First-principles data

CsLiCoF4 (P4/mmm); LDA+U; largest local magnetic moment (spin contribution): 2.629 Bohr magnetons
TaWMo2Se8 (P3m1), +2% biaxial strain in the (0001) plane, other dimensions held; PBE+D3(BJ); nearest-neighbor distance averaged over all atoms: 2.561 Å; shortest Mo–X distance (X in the first shell): 2.550 Å; maximum distance from Mo to its first-shell neighbors: 2.551 Å
B₂Co₃Gd (P6/mmm, hexagonal), under uniaxial strain of +1.5% in the [0001] direction; DFT (r2SCAN); theoretical band gap Eg: 0.00 eV
ReRu₂Si₂Y (Cmmm, orthorhombic); SevenNet-0 (machine-learned potential) (remark: without LO-TO splitting); maximum zone-center phonon frequency (no LO-TO splitting): 357 cm⁻¹
AsGa₃Sb₂ (I4̄m2, tetragonal); DFT (PBEsol); enthalpy of formation: -0.16 eV per atom
AuInSn₃ (Cc, monoclinic), under uniaxial strain of -1% in the [001] direction; DFT (r2SCAN); V/N: 25.2 Å³ per atom
GeSbScTe₄ (I4̄m2, tetragonal), under uniaxial strain of -0.75% in the [001] direction; DFT (LDA); strain energy per atom: 0.565 meV/atom; uniaxial normal stress (compression negative): -0.847 GPa
Br₆Cs₂HfMg (P3̄m1, trigonal); DFT (r2SCAN) (remark: doubtful: it includes the strain energy of another functional's geometry); enthalpy of formation: -1.72 eV per atom
Ga₄Se₃Te₃ (P2/m, monoclinic); PBE+D3(BJ); crystal density: 6.182 g cm⁻³; nearest-neighbor distance averaged over all atoms: 2.606 Å; cell parameter a: 6.755 Å; unit-cell edge length b: 3.746 Å; c lattice constant: 9.538 Å; β (conventional cell): 90.45 deg
GeO₇Sc₂Si (Cm, monoclinic), with the lattice vectors of In₂GeSiO₇; PBEsol0; theoretical band gap Eg: 6.79 eV
CoFePt₂ (Pmmm, orthorhombic); WC; theoretical band gap Eg: 0.00 eV
C54 titanium disilicide (Fddd, orthorhombic), biaxially strained by -1.6% in the (010) plane; DFT (PBEsol); V/N: 13.5 Å³ per atom [lab value: unstrained TiSi2 (Fddd): volume 14.14 Å³/atom (diffraction)]
SiSn (Fm-3m); DFT (r2SCAN); V/N: 22.2 Å³ per atom
CaO₉Sr₂Zr₃ (P4/mmm, tetragonal), 4.5 GPa; rigid-ion Morse (force field); V/N: 13.9 Å³ per atom
Br₁₂PtRb₄Ti (P3̄m1, trigonal), biaxially strained by +1.6% in the (0001) plane; DFT (PBEsol); lattice strain Δd/d0 of the (0001) planes: -0.370 %
chalcopyrite silver indium disulfide; optB88-vdW; V/N: 25.2 Å³ per atom [lab value: volume 24.16 Å³/atom (diffraction)]